With r2SCAN+D3(BJ), we obtain for WMoS2Se2 in P-3m1 (+1% strain applied along the [1-100] axis) a mean atomic volume of 19.3 Å^3/atom. Calculations on bct Sn in I4/mmm with CHGNet 0.3.0 (machine-learned potential) (remark: doubtful: it relaxed to a cell whose proportions differ from the given one's by over 8%) yield a mean atomic volume of 28.2 Å^3/atom. Measurements on Sn (I4/mmm) find a volume of 29.51 Å³/atom (diffraction). With GFN1-xTB (tight binding), we obtain for SnSi5C4Ge2 in P3m1 a mean atomic volume of 15.1 Å^3/atom. With PBE, we obtain for HfTi3O8 in C2/m (-1.5% uniaxial strain along [001]) a mean atomic volume of 11.1 Å^3/atom. With CHGNet 0.3.0 (machine-learned potential), we obtain for Zr2Fe3Ge in P63/mmc a mean atomic volume of 14.9 Å^3/atom. With MACE-MPA-0 (machine-learned potential), we obtain for PbAl2SnO6 in R3 a mean atomic volume of 11.4 Å^3/atom. Calculations on TaWS4 in P-6m2 (+1% biaxial strain parallel to (0001)) with PBE+D3(BJ) yield a mean atomic volume of 18.4 Å^3/atom. Calculations on Pt2Ni2GeSi3 in Pm (+1.5% uniaxial strain along [010]) with PET-OMat-S (machine-learned potential) yield a mean atomic volume of 14.2 Å^3/atom. With PBE, we obtain for V2NiP3 in C2/m a mean atomic volume of 13.2 Å^3/atom. With PBE, we obtain for In2GaAlN4 in I-42m a mean atomic volume of 13.4 Å^3/atom. With GFN1-xTB (tight binding), we obtain for δ′-Ti2N (+0.8% biaxial strain parallel to (001)) a mean atomic volume of 12.3 Å^3/atom. As measured, unstrained Ti2N (I41/amd) has a volume of 12.58 Å³/atom (diffraction). With PBE, we obtain for Ga3PNSb in Imm2 a mean atomic volume of 20.0 Å^3/atom. With PBE+D3(BJ), we obtain for AlB3N4 in P-6m2 a mean atomic volume of 10.3 Å^3/atom. With rigid-ion Morse (force field), we obtain for ordered Sn0.25Si0.75O2 in C2 a mean atomic volume of 14.8 Å^3/atom. With PET-OMAD-S (machine-learned potential), we obtain for In6Se7 in P21/m (+0.8% biaxial strain parallel to (001)) a mean atomic volume of 25.5 Å^3/atom. When unstrained In6Se7 (P21) is measured, the volume is 25.55 Å³/atom (diffraction). With revPBE, we obtain for Ba2TiZrO6 in Fm-3m a mean atomic volume of 14.3 Å^3/atom. With rev-vdW-DF2, we obtain for AsTe in Fm-3m (+0.5% biaxial strain parallel to (001)) a mean atomic volume of 27.0 Å^3/atom. Calculations on ScAl3N4 in P3m1 with PBE yield a mean atomic volume of 11.6 Å^3/atom. With PBEsol, we obtain for Ge3C in P3m1 (-2.4% uniaxial strain along [11-20]) a mean atomic volume of 16.9 Å^3/atom. Calculations on In2GaAlAs3P in Cm (-1.2% biaxial strain parallel to (001)) with PET-OMat-S (machine-learned potential) yield a mean atomic volume of 25.3 Å^3/atom. Calculations on MgLa2BiO6 in R-3 with PBE yield a mean atomic volume of 15.0 Å^3/atom. Calculations on In3GaTe2Se2 in F222 (-1% strain applied along the [001] axis) with PBEsol yield a mean atomic volume of 27.2 Å^3/atom. With PBEsol, we obtain for In3Al5As8 in Cm a mean atomic volume of 24.7 Å^3/atom. With PBE, we obtain for cubic CaF2 (+0.5% biaxial strain parallel to (111)) a mean atomic volume of 14.2 Å^3/atom. In experiments on unstrained CaF2 (Fm-3m), the volume is 13.58 Å³/atom (diffraction). Calculations on Hf2Zr3Ti3N8 in P2/m (-4.5% biaxial strain in the (001) plane) with vdW-DF-cx yield a mean atomic volume of 10.2 Å^3/atom. With PBE, we obtain for ordered Sr0.5Ca0.5O in R-3m (under 2 GPa) a mean atomic volume of 15.5 Å^3/atom. Calculations on TiO2 in P3121 (+0.5% strain applied along the [11-20] axis) with PBE yield a mean atomic volume of 20.1 Å^3/atom. In the lab, unstrained TiO2 (P42/mnm) shows a volume of 10.41 Å³/atom (diffraction). Calculations on HfMoN2 in P-6m2 with PBEsol yield a mean atomic volume of 10.6 Å^3/atom. With vdW-DF-cx, we obtain for ordered FeSe0.25Te0.75 in P4mm a mean atomic volume of 20.2 Å^3/atom. Calculations on Co2FeAl in P4/mmm with PBE yield a mean atomic volume of 11.7 Å^3/atom. With PBEsol, we obtain for L10 FePt in P4/mmm a mean atomic volume of 13.4 Å^3/atom. In the lab, FePt (P4/mmm) shows a volume of 13.80 Å³/atom (diffraction). With PET-OMat-S (machine-learned potential), we obtain for NiAs-type RhBi in P63/mmc a mean atomic volume of 21.6 Å^3/atom. Experiment gives it a volume of 20.55 Å³/atom (diffraction).